Computed values

At the HISS level, orthorhombic ordered Cs0.5K0.5C(010) surface in #62 (11.7 Å slab) shows a calculated minimum direct energy gap of 3.870 eV.
According to DFT-LDA, monoclinic ordered MoS0.6Se1.4 in #8 has a calculated minimum direct energy gap of 1.248 eV.
At the HSE06 hybrid DFT level, a sheet of Mo2STe3 in C2/m (4 layers) shows a calculated minimum direct energy gap of 1.397 eV.
According to BLYP, the (11-20) surface of K2PbSnAs2 in P3m1 (4.2 Å film) has a calculated minimum direct energy gap of 0.972 eV.
According to HSE06 hybrid DFT, orthorhombic intermetallic Ba2MgBi2(110) surface in #36 (4.8 Å slab) has a calculated minimum direct energy gap of 1.394 eV.
According to HSE06 hybrid DFT, tetragonal MgIn2Po4(101) surface in #121 (5.7 Å slab) has a calculated minimum direct energy gap of 1.942 eV.
At the HSE06 hybrid DFT level, pyrite-type PbO2(110) surface (5.7 Å slab) shows a calculated minimum direct energy gap of 0.955 eV.
At the r2SCAN+SOC level, orthorhombic yttrium molybdenum nitride (YMoN3) in #40 shows a calculated minimum direct energy gap of 1.623 eV.
According to HSE03, monoclinic ordered InGa0.5Al0.5S3(110) surface in #15 (8.3 Å slab) has a calculated minimum direct energy gap of 2.618 eV.
According to HSE06 hybrid DFT, the (111) surface of K2Pt in Fm-3m (8.6 Å film) has a calculated minimum direct energy gap of 2.147 eV.
According to HSE03, a (100) slab of monoclinic gallium tantalum oxide (GaTaO4) in #12 (6.0 Å slab) has a calculated minimum direct energy gap of 2.989 eV.
At the HSE06 hybrid DFT level, monoclinic RuSeTe in #14 shows a calculated minimum direct energy gap of 1.924 eV and a reciprocal of the direction-averaged inverse hole effective mass of 0.445 mₑ.
At the HSE06 hybrid DFT level, a (010) slab of monoclinic magnesium lead selenide (MgPb4Se5) in #12 (8.4 Å slab) shows a calculated minimum direct energy gap of 2.096 eV.
According to rev-vdW-DF2, an isolated sheet of hexagonal LaFI2 in #194 (4 layers thick) has a calculated minimum direct energy gap of 2.547 eV.
According to HSE12, a (010)-oriented film of beryllium mercury telluride (BeHg4Te5) (~9 Å thick, indexed on the ordered crystal's axes, outermost Te replaced by S) has a calculated minimum direct energy gap of 1.491 eV.
According to BLYP+D3, Cd3S2Se in Cc has a calculated minimum direct energy gap of 1.081 eV.
According to MS1, BiSb3Se6 in P21/m has a calculated minimum direct energy gap of 0.741 eV.
At the HSE06 hybrid DFT level, tetragonal intermetallic MgSnBi2(110) surface in #122 (9.5 Å slab) shows a calculated minimum direct energy gap of 0.967 eV.
According to HSEsol, LiTl2GaF6 in P-3m1 has a calculated minimum direct energy gap of 6.103 eV.
According to HSE06 hybrid DFT, the (101) surface of AgAlSe2 in P42/m (17.2 Å film) has a calculated minimum direct energy gap of 3.555 eV. In the lab, bulk AgAlSe2 (chalcopyrite, I-42d) shows a band gap of 2.55 eV.
At the HSEsol level, monoclinic ordered YSc0.5Al0.5N2(010) surface in #12 (6.5 Å slab) (remark: doubtful: the cells may differ in a second way, such as a distortion that only some of them made, so their differences needn't come from the stated change) shows a calculated minimum direct energy gap of 1.871 eV.
According to WC, paratellurite (TeO2) has a calculated minimum direct energy gap of 2.819 eV. In experiments on it, the smallest direct gap is 3.79 eV (alpha-TeO2 (paratellurite), powder, diffuse reflectance spectroscopy).
According to HSE06 hybrid DFT, a (100) slab of tetragonal sodium cadmium indium sulfide (NaCd2InS4) in #121 (9.0 Å slab) has a calculated minimum direct energy gap of 2.433 eV.
At the HSE06 hybrid DFT level, monoclinic CaSe2O5(001) surface in #15 (10.7 Å slab) shows a calculated minimum direct energy gap of 4.981 eV.
At the r2SCAN+D3(BJ) level, monoclinic Sn2GeSe6 in #12 shows a calculated minimum direct energy gap of 0.594 eV.
According to DFT (PBEsol), a (11-20) slab of rhombohedral zinc hafnium nitride (ZnHfN2) in #166 (8.3 Å slab) has a calculated minimum direct energy gap of 1.235 eV.
According to HISS+SOC, a sheet of Ta3TeI7 in P63mc (1 layer) has a calculated minimum direct energy gap of 1.557 eV and a reciprocal of the direction-averaged inverse hole effective mass of 1.230 mₑ.
According to HSE06 hybrid DFT, BaAgSF in P4/nmm has a calculated minimum direct energy gap of 2.501 eV.
At the HSE06 hybrid DFT level, trigonal ordered Ga0.25Al0.75As0.25Sb0.75(11-20) surface in #156 (8.5 Å slab) shows a calculated minimum direct energy gap of 1.968 eV.
At the HSE06+D3 level, triclinic LiInI4O12 in #2 shows a calculated minimum direct energy gap of 4.818 eV. Experiment gives it a band gap of 4.27 eV (optical diffuse reflectance).
According to r2SCAN meta-GGA, orthorhombic barium hafnium selenide (BaHfSe3) in #63 has a calculated minimum direct energy gap of 0.869 eV.
According to HSE06 hybrid DFT, monoclinic ordered Sn0.5Ge0.5Se0.625Te0.375 in #6 has a calculated minimum direct energy gap of 1.027 eV.